First-principles data

LAK run on RuNiGeSi (space group P4mm) finished: volume per atom = 13 A^3/atom
r²SCAN run on monoclinic InGa3P3As (space group No. 8) (remark: doubtful: it includes the strain energy of another functional's geometry) finished: E_f = -0.4 eV/atom
LDA (VWN) run on half-Heusler NbFeSb finished: computed band gap = 0.5 eV [experiment: band gap = 0.41 eV (room-temperature FTIR reflectance)]
PET-OMat-S (machine-learned potential) run on trigonal In3Al3N2As4 (space group No. 156), at 0.5 GPa finished: volume per atom = 21 A^3/atom